Calculated properties

With HSE06@PBE, we obtain for ordered Ga₀.₅Al₀.₅As₀.₅Sb₀.₅ (space group P3m1) (under biaxial strain of -2% in the (0001) plane) a computed smallest valence-to-conduction band gap at the same k-point of 1.034 eV.
Calculations on ordered Ge₀.₂₅Si₀.₇₅O₂ (space group Fmm2) with revPBE yield a computed smallest valence-to-conduction band gap at the same k-point of 4.992 eV.
With HSE06 hybrid DFT, we obtain for HfSSe (space group C2/m) a computed smallest valence-to-conduction band gap at the same k-point of 1.123 eV.
Calculations on AlB2N3 (space group Cm) with DFT (PBEsol) yield a computed smallest valence-to-conduction band gap at the same k-point of 3.220 eV.
With GLLB-SC, we obtain for ordered Cd₀.₅Zn₀.₅Te (space group R3m) (under uniaxial strain of +1% in the [112̄0] direction) a computed smallest valence-to-conduction band gap at the same k-point of 1.154 eV.
Calculations on GeSi₅ (space group P3m1) (under uniaxial strain of -2% in the [0001] direction) with DFT (PBE) yield a computed smallest valence-to-conduction band gap at the same k-point of 0.882 eV.
Calculations on GeSi5N8 (space group Pm) (+2% uniaxial strain along [010]) with GFN1-xTB (tight binding) yield a computed smallest valence-to-conduction band gap at the same k-point of 4.107 eV.
Calculations on 3R-MoS₂ (space group R3m) (+2.4% strain along the [112̄0] axis, no transverse cell relaxation) with PBE+D3(BJ) yield a computed smallest valence-to-conduction band gap at the same k-point of 1.614 eV.
With DFT (PBEsol), we obtain for wurtzite AlP (space group P63mc) (+2% uniaxial strain along [1-100]) a computed smallest valence-to-conduction band gap at the same k-point of 2.115 eV. In experiments on unstrained AlP (cubic, F-43m), the smallest direct gap is 3.6 eV (4.2 K, at Γ point).
Calculations on an ultrathin sheet of GeSiCS with HSE06 hybrid DFT yield a computed smallest valence-to-conduction band gap at the same k-point of 1.714 eV.
With DFT (PBEsol), we obtain for rhombohedral AlLaO₃ a computed smallest valence-to-conduction band gap at the same k-point of 3.968 eV. As measured, AlLaO3 (R-3c) has a band gap of 5.6 eV (single crystal, optical measurement).
Calculations on Sc₂MgC₂ (space group P6̄m2) with HSE06 hybrid DFT yield a computed smallest valence-to-conduction band gap at the same k-point of 0.706 eV.